DFT results

TiGePTe₂, 2D sheet by PBEsol => density of states within about 0.2 eV of the Fermi level 0.455 states/eV per atom
TlTi₅S₈ (space group C2/m), +2.4% biaxial strain parallel to (001) by PET-OMAD-S (machine-learned potential) => volume 18.3 Å³ per atom
B₃NPAs (space group P3m1) by PBEsol => volume 10.4 Å³ per atom
rock-salt titanium nitride by PBE => bulk modulus 281 GPa [experiment: bulk modulus = 318 GPa (rock-salt)]
Na4SnO3 (space group Cc), -0.8% biaxial strain in the (100) plane by PBEsol+D3(BJ) => hole mass (harmonic mean over directions) 2.104 m_e, energy relative to the unstrained cell 0.377 meV/atom, mean in-plane stress, positive in tension -0.660 GPa
Ag₂Cu₇Sn₂Sb (space group P3m1) by PBE => calculated band gap 0.00 eV
Ag₂BiO₃ (space group Pc) by r2SCAN => shortest distance from O to its first shell of neighbours 2.092 Å, longest distance from O to its first shell of neighbours 2.340 Å
Sn2SSe (space group R-3m) by PBE => formation energy -0.42 eV per atom
In₅Sb₄Bi (space group I4̄m2) by LDA => volume 34.6 Å³ per atom
cuprous aluminum tetrachloride (space group Cmmm), 6 GPa by SCAN => volume 18.2 Å³ per atom [experiment: CuAlCl4 (Pna21) at ambient pressure: volume = 25.06 Å³/atom (293 K, diffraction)]
Li4AuInPb2 (space group R-3m) by PBE => density 8.023 g/cm³, mean distance to the nearest neighbour 2.848 Å, lattice constant a 4.796 Å, lattice constant c 23.50 Å, mean distance from the Pb site to its 14 nearest neighbours 3.133 Å
BAl₃As₄ (space group Amm2), +3% biaxial strain parallel to (100), zero out-of-plane strain by GLLB-SC => hole mass (harmonic mean over directions) 0.178 m_e